DFT results

## PbSi3C2Ge2 (space group P3m1), P = 6 GPa
rev-vdW-DF2 results
mean atomic volume: 16 Å³/atom

## BaSrZr2O6 (space group Fm-3m), -0.8% biaxial strain in the (001) plane
LDA results
conduction-band effective mass: 0.47 m_0

## In4GaP4As (space group Imm2)
SCAN results
mean atomic volume: 25 Å³/atom

## HfSiO4 (space group F-43m), -3.6% uniaxial strain along [111], other dimensions held
PBEsol results
remark: without LO-TO splitting
highest phonon wavenumber at q = 0 (without LO–TO splitting): 1129 1/cm
expt.: unstrained HfSiO4 (I41/amd): highest zone-centre phonon 1018 cm⁻¹ (Raman spectroscopy)

## chromium niobate (space group Cmmm), magnetic moments reversed on every other (010) plane
PBE results
ρ_calc: 5.255 g cm⁻³
mean NN distance: 1.994 Å

## SnGe2S3 (space group C2/m)
MACE-MPA-0 (machine-learned potential) results
GH: 25.04 GPa
E_Hill: 65.06 GPa

## Hg3Se2Te (space group P3m1)
r2SCAN results
ΔHf: -0.2 eV atom⁻¹

## HAlO2, 2D sheet, +2.4% in-plane uniaxial strain perpendicular to the shortest lattice vector, other dimensions fixed
HSEsol results
remark: doubtful: the run may have ended in a false, metastable or unconverged electronic or spin state
conduction band minimum below the vacuum level: 1.2 eV

## InTe, sheet
PBE results
unit-cell parameter a: 4.375 Å
mean NN distance: 2.851 Å
z_max − z_min of the atomic positions: 5.600 Å
shortest Te–neighbor distance in the first coordination shell: 2.883 Å
longest center-to-vertex distance in the Te coordination polyhedron: 2.883 Å

## TaNbN2 (space group Pmm2)
PET-OMat-S (machine-learned potential) results
frequency of the lowest Γ-point optical mode (negative values denote imaginary frequencies): 198.8 1/cm

## AlBN2 (space group Amm2)
rev-vdW-DF2 results
longest center-to-vertex distance in the N coordination polyhedron: 1.561 Å

## AlGaPAs (space group Pmc21), +1.2% shear strain between [001] and [010]
PBEsol results
mean NN distance: 2.386 Å
shortest As–neighbor distance in the first coordination shell: 2.437 Å
longest center-to-vertex distance in the As coordination polyhedron: 2.453 Å

## HfTiNbN3 (space group P-3m1), -1.5% uniaxial strain along [0001]
LDA results
density of states N(E) averaged over approximately EF ± 0.4 eV: 0.392 states/eV per atom

## Al2Ru (space group Fm-3m)
LDA results
remark: without LO-TO splitting
highest phonon wavenumber at q = 0 (without LO–TO splitting): 331 1/cm

## ordered In0.5Al0.5P0.5Sb0.5 (space group P3m1)
PET-MAD-S 1.6 (machine-learned potential) results
second-order elastic constant C44: 22.00 GPa
Poisson's ratio (Voigt–Reuss–Hill average): 0.290
Vickers hardness HV from an empirical formula: 4.211 GPa
vL (polycrystal): 4.602 km s⁻¹
S-wave velocity of the polycrystalline material: 2.504 km s⁻¹
Debye temperature derived from elastic moduli: 275.6 K

## L10 FeNi (space group P4/mmm), uniaxial ε_[110] = -3%, ε⊥ = 0
PET-OMat-S (machine-learned potential) results
strain energy: 6.906 meV per atom
uniaxial stress (tension positive): -6.461 GPa

## ordered FeSe0.75Te0.25 (space group Pmm2)
SCAN results
magnetization M: 1.2 μ_B/atom

## AgIrCo2 (space group P4/mmm)
PET-OMat-S (machine-learned potential) results
second-order elastic constant C44: 96.47 GPa
Poisson's ratio (Voigt–Reuss–Hill average): 0.327
vL (polycrystal): 4.583 km s⁻¹
S-wave velocity of the polycrystalline material: 2.325 km s⁻¹
Debye temperature derived from elastic moduli: 324.7 K

## YHfZr3AlN2 (space group P3m1), lattice parameters set to ScHfZr3AlN2 values
PBEsol results
density of states at the Fermi energy: 0.604 states/eV per atom

## ordered Ba0.5Sr0.5ZrS3 (space group P-6m2), P = 2 GPa
PBE results
unit-cell parameter a: 6.744 Å
c-axis length: 6.163 Å
ρ_calc: 4.103 g cm⁻³
mean NN distance: 2.712 Å
shortest S–neighbor distance in the first coordination shell: 2.547 Å
longest center-to-vertex distance in the S coordination polyhedron: 2.548 Å

## Ga2AlSb3 (space group P3m1), -0.8% (0001) biaxial strain
HSE06@PBE results
calculated band-gap energy: 0.7 eV

## InGa4AlP6 (space group R3), +2% (0001) biaxial strain
PBEsol results
unit-cell parameter a: 6.868 Å
c-axis length: 19.06 Å
ρ_calc: 3.881 g cm⁻³
mean NN distance: 2.389 Å
shortest Ga–neighbor distance in the first coordination shell: 2.368 Å
longest center-to-vertex distance in the Ga coordination polyhedron: 2.425 Å

## Al3As2Sb (space group P3m1)
PBE results
S-wave velocity of the polycrystalline material: 3.036 km s⁻¹
Debye temperature derived from elastic moduli: 340.2 K

## Ga4PSb2As (space group Pm)
PBEsol results
K0: 61 GPa

## Ga4Se3S (space group P3m1)
PBE+D3(BJ) results
remark: without LO-TO splitting
highest phonon wavenumber at q = 0 (without LO–TO splitting): 324 1/cm
expt.: Ga4Se3S (alloy, P-6m2): highest zone-centre phonon 324.9 cm⁻¹ (300 K, Raman scattering)

## ordered PbHf0.5Ti0.5O3 (space group P4mm)
PBE results
remark: doubtful: it includes the strain energy of another functional's geometry
ΔHf: -2.3 eV atom⁻¹

## Au5PdSn6 (space group P-3m1)
r2SCAN results
mean atomic volume: 22 Å³/atom

## ordered GaSe0.5S0.5 (space group P3m1), -4.5% (0001) biaxial strain
optB88-vdW results
calculated band-gap energy: 1.5 eV

## zinc phosphide (space group Ia-3)
HSE06@PBE results
calculated min. direct gap: 1.028 eV
expt.: Zn3P2 (P42/nmc): band gap 1.5 eV

## CaAgZn2 (space group Fm-3m)
PBE results
calculated band-gap energy: 0.0 eV

## NaPSeTe (space group P3m1)
MACE-MPA-0 (machine-learned potential) results
mean atomic volume: 31 Å³/atom

## ZrFe2C (space group Fm-3m), on the lattice of TiFe2C
PBE results
calculated band-gap energy: 0.0 eV